Simulation summary

Compound; Space group; Method; Remark; Result; experimental value
calcium dihydroxide; #164; PBE+D3; the highest polar mode's; TO phonon frequency at Γ 3696 cm-1; -
LiV3O8; P21/m; r2SCAN+D4; -; mean atomic volume 11.1 Å^3/atom; volume 11.48 Å³/atom (diffraction)